Computed values

compound & symmetry & case & experiment & method & remark & result \\
\hline
LaAgBi2 & P4/nmm & - & - & r2SCAN, intrinsic part, bands filled at 300 K & - & intrinsic spin Hall conductivity calculated with r²SCAN 36 ħ/e S/cm; collinear spin Hall conductivity from r2SCAN with spins parallel to the spin current 11 ħ/e S/cm \\
BaAuSi & Immm, orthorhombic & - & - & r²SCAN & - & volume 28 Å3/atom \\
Cs$_{4}$PtAu$_{3}$ & C2/m, monoclinic & - & - & r2SCAN+rVV10 & - & width of the transparency window above the lowest plasmon 0.00 eV; photon-energy span of the hyperbolic band 1.08 eV; C*$_{ab}$ 4; lightness L* 59; CIELAB red–green component 3; yellowness (b*) 2 \\
GeF$_{2}$ & P2$_{1}$2$_{1}$2$_{1}$, orthorhombic & - & - & r²SCAN & - & shear modulus μ 7 GPa; Young's modulus 17 GPa \\
Na2Si3O7 & P21/c & - & - & the Bethe-Salpeter equation (on r2SCAN's bands, from G0W0's gap) & - & calculated first bright exciton energy (based on the G0W0 gap) 6.89 eV \\
BaGa$_{2}$As$_{2}$ & P2$_{1}$/c, monoclinic & - & volume = 25.62 Å³/atom (200 K, diffraction) & r²SCAN & - & volume 26 Å3/atom \\
In$_{3}$Te$_{4}$ & R$\bar{3}$m, rhombohedral & - & - & r2SCAN+rVV10 & - & solar absorptance α$_{s}$ (flat surface) 57 %; plasmonic quality factor −ε$_{1}$/ε$_{2}$ at 1064 nm 0.00; reflectance R at λ = 1064 nm 34 %; visible light transmittance of a film 10 nm thick 30 %; absolute reflectance anisotropy between polarizations at 1064 nm 28 points \\
KSrTa$_{2}$O$_{6}$ & P4/mmm, tetragonal & - & - & r2SCAN+rVV10 & - & volume 13 Å3/atom \\
K2HfTe3 & P63/mcm & - & - & r2SCAN+rVV10 & without LO-TO splitting & highest-frequency Γ mode without LO–TO splitting 169 cm^-1 \\
SrMg$_{7}$P & I4mm, tetragonal & - & - & r²SCAN & - & solar absorptance α$_{s}$ (flat surface) 28 %; plasmonic quality factor −ε$_{1}$/ε$_{2}$ at 532 nm 1.10; reflectance R at λ = 532 nm 74 %; visible light transmittance of a film 10 nm thick 22 %; absolute reflectance anisotropy between polarizations at 532 nm 3 points \\
NaCu$_{2}$S$_{2}$ & R3m, rhombohedral & wavelength: 633, thickness: 10 & - & r2SCAN, for the best-conducting or the mean polarisation & - & energy ħω_pl of the lowest plasma resonance (highest-conductivity or mean polarisation) 1.90 eV \\
Cu$_{3}$BeP$_{2}$ & P$\bar{4}$m2, tetragonal & - & - & anisotropic Eliashberg theory in r2SCAN & - & r2SCAN superconducting critical temperature from the anisotropic Eliashberg equations 0.4 K \\
ordered Hf$_{0.5}$Zr$_{0.5}$S$_{3}$ & Pm, monoclinic & carriers: electrons & - & HSE06 with spin-orbit coupling where it matters & - & electron effective mass m* 0.70 m₀ \\
La$_{2}$SiBr$_{2}$ & C2/m, monoclinic & temperature: 1200 & - & PET-MAD, by classical dynamics at 300 K & - & linear thermal expansion coefficient at 300 K from molecular dynamics with a universal interatomic potential 13.9 ppm/K \\
BaLaInTe3 & Imm2 & - & - & r²SCAN & - & electron effective mass m* 0.65 m₀ \\
PtGeSe & R3 & - & PtGeSe (orthorhombic, Pca21): density = 10.52 g/cm³ (X-ray density) & r2SCAN+rVV10 & - & density 10.45 g/cc; signed distance to the hull of all other phases (positive above) 6 meV per atom; atomization energy per atom 4.91 eV per atom \\
LiCuBe$_{2}$ & Fm$\bar{3}$m, cubic & - & - & GGA-PBEsol & - & volume 10 Å3/atom \\
PdSe2 & Pnnm & - & - & r²SCAN & - & formation energy per atom -0.3 eV per atom \\
Sr$_{3}$ThAuAs$_{3}$ & Pm$\bar{3}$m, cubic & - & - & r²SCAN & - & formation energy per atom -1.3 eV per atom \\
YSnSbO$_{6}$ & P4$_{2}$nm, tetragonal & - & - & HSE & - & total magnetic moment per atom 0.0 μ_B/atom \\
KBi(IO$_{3}$)$_{4}$ & P2$_{1}$2$_{1}$2, orthorhombic & - & - & r2SCAN+rVV10 & - & density 5.75 g/cc; signed distance to the hull of all other phases (positive above) -6 meV per atom; atomization energy per atom 3.14 eV per atom \\
ZnAs2O3Cl2 & Pnma & - & - & r2SCAN, of the electrons alone, at long wavelengths & - & optical anisotropy Δn 0.117; refr. index 1.933 \\
NaBiO3 & Cmcm & - & NaBiO3 (R-3): density = 6.5 g/cm³ (given as relative density) & r²SCAN & - & density 7.04 g/cc; signed distance to the hull of all other phases (positive above) 45 meV per atom; atomization energy per atom 3.61 eV per atom \\
MgCdO2 & Pna21 & - & - & r²SCAN & - & density 5.06 g/cc; signed distance to the hull of all other phases (positive above) 92 meV per atom; atomization energy per atom 4.14 eV per atom \\